DFT results

According to r2SCAN, LaMg6In6 (space group Immm) has a N(EF) of 0.32 per eV per atom.

At the r2SCAN+rVV10 level, Tl2ZnI4 (space group P21) shows a stiffness coefficient c11 of 24.6 GPa, a stiffness coefficient c12 of 10.2 GPa, a stiffness coefficient c13 of 12.4 GPa, a stiffness coefficient c22 of 24.3 GPa, a stiffness coefficient c23 of 10.6 GPa and a stiffness coefficient c33 of 23.7 GPa.

At the r2SCAN level, Pd2AuAl3 (space group P4/mmm) shows an imaginary dielectric function ε2 (interband only) at 3 eV of 11 and an imaginary dielectric function ε2 (interband only) at 5 eV of 4.9.

According to r2SCAN, Pd2Bi2Te (space group Cmc21) has a number of electrons in occupied 5s states per Te atom of 1.9, a tellurium 5s band centre (filled states only, Fermi level at zero) of -11.68 eV, a number of electrons in occupied 5p states per Te atom of 4.2 and a tellurium 5p band centre (filled states only, Fermi level at zero) of -3.52 eV.

At the r2SCAN+rVV10 level, C11H16NO5P (space group P21) shows a mean atomic volume of 9.2 Å³ per atom.

At the r2SCAN+rVV10 level, NaPu3Br8 (space group R-3m) shows a net spin moment of 1.42 μB per atom.

At the r2SCAN level, Ca2LaPd4Ga2 (space group C2/m) shows an EFG tensor eigenvalue Vzz for Ca of -2.04 ×10²¹ V/m², a Ca quadrupolar asymmetry parameter ηQ of 0.65, a magnitude of CQ(Ca) of 2.01 MHz, a highest zero-field quadrupole resonance frequency of the Ca nuclei of 0.412 MHz, an EFG tensor eigenvalue Vzz for La of -13.2 ×10²¹ V/m² and a La quadrupolar asymmetry parameter ηQ of 0.35.

At the r2SCAN level, Pt4GaSn (space group P4/mmm) shows an average interband ε₂ between 800 and 2500 nm of 14.

At the r2SCAN+rVV10 level, NaAg3Br4 (space group I-42m) shows an average Bader charge of Na of 0.87 e, an average Bader charge of Ag of 0.48 e and an average Bader charge of Br of -0.58 e.

At the r2SCAN level, La3NiC4 (space group C2/m) shows a bulk modulus of 91 GPa.

At the r2SCAN+rVV10 level, InF (indium monofluoride) (space group Aem2) shows an In–F nearest-neighbor distance of 2.29 Å.

According to r2SCAN, CaPtAl11 (space group C2/m) has a stiffness coefficient c11 of 155 GPa, a stiffness coefficient c12 of 59.9 GPa, a stiffness coefficient c13 of 67.0 GPa, a stiffness coefficient c22 of 158 GPa, a stiffness coefficient c23 of 72.3 GPa and a stiffness coefficient c33 of 105 GPa.

According to r2SCAN, Y4PNS2 (space group P2/m) has a plasma frequency of 3.92 eV, a √⟨v_F²⟩ of 6.43 ×10⁵ m/s, a resistivity–mean free path product (ρλ) of 21.7 ×10⁻¹⁶ Ω m², a plasma frequency along the direction where it is lowest of 3.62 eV, a maximum plasma energy ħω_p of 4.22 eV and a ρλ along the most favorable axis of 19.0 ×10⁻¹⁶ Ω m².

In experiments on RbAg3Se2 (C2/m), the volume is 24.75 Å³/atom (diffraction). At the r2SCAN level, RbAg3Se2 (space group C2/m) shows a mean atomic volume of 25.1 Å³ per atom.

According to r2SCAN, LiRhPdIn (space group F-43m) has a number of electrons in occupied 5p states per In atom of 2.1 and an indium 5p band centre (filled states only, Fermi level at zero) of -2.93 eV.

According to r2SCAN, La2Pd3Ge5 (space group Ibam) has a mean atomic volume of 19.6 Å³ per atom.